Calculated properties

Formula & Space group & Case & lab value & Theory & Remark & Result \\
\hline
N$_2$OSiTi & #9 & - & - & GGA-PBE & - & heat of formation -1.71 eV atom⁻¹ \\
nickel monosilicide (NiSi) & #225 & - & NiSi (Pnma): volume = 12.15 Å³/atom (diffraction) & PET-OMat-S (machine-learned potential) & - & cell volume per atom 13.3 Å³/atom \\
scandium aluminate (ScAlO$_3$) & #161 & - & - & AM05 & - & hole conductivity effective mass (directional harmonic mean) 1.078 mₑ \\
CuO$_4$Sn$_3$ & #99 & ε$_{biax}$ = -1.6% in the (100) plane & - & DFT-LDA & doubtful: the run may have ended in a false, metastable or unconverged electronic or spin state & density of electronic states g(E) within roughly 0.2 eV on either side of the Fermi level 0.342 states/eV per atom; DOS spin polarization near E$_F$ 3.95 %; highest spin moment of any atom 0.190 μ_B \\
C$_2$HfZr & #123 & - & - & GGA-PBEsol & - & single-crystal elastic constant C33 524.2 GPa; single-crystal elastic constant C44 163.6 GPa; ν$_H$ 0.206; longitudinal sound speed in the polycrystalline material 7.043 km/s; speed of sound (shear waves, polycrystal) 4.287 km/s; Debye temperature from elastic wave velocities 607.9 K \\
AuC$_4$CoRb$_4$ & #164 & - & - & GGA-PBE & - & cell volume per atom 27.1 Å³/atom \\
LaS$_8$ScTa$_2$ & #8 & - & - & r²SCAN+rVV10 & - & heat of formation -1.53 eV atom⁻¹ \\
KLaO$_6$Zr$_2$ & #121 & - & - & PBEsol+D3(BJ) & - & hole conductivity effective mass (directional harmonic mean) 1.283 mₑ \\